At the PET-OMat-S (machine-learned potential) level, Ru2Co3AgAl6 [P-3m1] shows a formation energy of -0.5 eV per atom.
According to rigid-ion Morse (force field), BaSr2Ti2SnO9 [P3m1] (biaxially strained by +1% in the (11-20) plane) has a volume per atom of 13 A^3/atom.
According to DFT (LDA), Cs4PbSnSe6 [Cm] (biaxially strained by +2% in the (001) plane) has a calculated Eg of 0.9 eV.
According to optB88-vdW, SrC2N2Se2 [C2/c] (remark: doubtful) has an orientationally averaged effective hole mass (harmonic average) of 1.854 m_e.
According to DFT-PBEsol, anatase HfO2 [I4_1/amd] (remark: without LO-TO splitting) has a top zone-centre optical mode of 656 cm⁻¹. Measurements on HfO2 (P21/c) find a highest zone-centre phonon of 773 cm⁻¹ (Raman scattering).
At the DFT-PBE level, MgSiN2 [P3m1] shows a static dielectric constant κ of 10. In experiments on MgSiN2 (Pna21), the static permittivity is 10 (powder).
At the BLYP level, CdI2-type PdTe2 shows an average DOS within approximately ±0.2 eV of the Fermi level of 0.527 states/eV per atom.
According to PBE+D3(BJ), La2Cu2In [P4/mbm] has an average DOS within approximately ±0.2 eV of the Fermi level of 0.765 states/eV per atom.